Within MACE-MPA-0 (machine-learned potential), V2NbTa2C5 (space group Immm) (+2.4% uniaxial strain along [010]) is found to have an average volume per atom of 11 Å^3/atom.

TaNbCo$_6$ (space group P-6m2) (under uniaxial strain of +0.75% in the [11-20] direction) was studied in DFT-PBE, where its average volume per atom equals 12 Å^3/atom.

Within r2SCAN+SOC, Mo$_3$CrN$_4$ (space group P-6m2) ((0001) in-plane biaxial strain of +0.8%) is found to have an average volume per atom of 10 Å^3/atom.

When unstrained PbTeO3 (C2/c) is measured, the volume is 17.46 Å³/atom (295 K, diffraction). Within r2SCAN+rVV10, PbTeO$_3$ (space group P2$_1$/m) (under uniaxial strain of +1% in the [010] direction) is found to have an average volume per atom of 17 Å^3/atom.

Within MACE-MPA-0 (machine-learned potential), La$_2$Sc$_2$SnSi (space group I4mm) ((001) in-plane biaxial strain of +1%) is found to have an average volume per atom of 28 Å^3/atom.

Within DFT-PBE, Ge$_3$Si$_3$N$_8$ (space group P-6) ((0001) in-plane biaxial strain of +2.4%) is found to have an average volume per atom of 12 Å^3/atom.

In the lab, LiHg (Pm-3m) shows a volume of 17.76 Å³/atom (diffraction). Within r2SCAN+D3(BJ), CsCl-type LiHg (space group Pm-3m) is found to have an average volume per atom of 17 Å^3/atom.

In the lab, unstrained NiSb (P63/mmc) shows a volume of 17.22 Å³/atom (diffraction). hexagonal NiSb ((0001) in-plane biaxial strain of +2%) was studied in rSCAN, where its average volume per atom equals 17 Å^3/atom.

Within PET-OMAD-S (machine-learned potential), GaB3N2P2 (space group P3m1) is found to have an average volume per atom of 10 Å^3/atom.

ScAgS$_2$ (space group R3m) was studied in DFT-PBE, where its average volume per atom equals 21 Å^3/atom.

Within MACE-MPA-0 (machine-learned potential), SnGeSi$_2$O$_8$ (space group C2) is found to have an average volume per atom of 17 Å^3/atom.

Within rVV10, Sn4SSe3 (space group P-1) (remark: doubtful: the k-mesh, or the interpolation on it, may be too coarse) is found to have an average volume per atom of 28 Å^3/atom.

Within PBE+D3(BJ), In2GaAlS6 (space group P-6m2) is found to have an average volume per atom of 21 Å^3/atom.

K$_2$WCl$_6$ (space group Fm-3m) (at 1 gigapascals) was studied in PET-OMat-S (machine-learned potential), where its average volume per atom equals 27 Å^3/atom.

Pb$_4$C$_3$Ge (space group Amm2) was studied in DFT-PBEsol, where its average volume per atom equals 22 Å^3/atom.

BaPbSn$_2$O$_6$ (space group I-42m) ((001) in-plane biaxial strain of -1.5%) was studied in DFT-PBE, where its average volume per atom equals 14 Å^3/atom.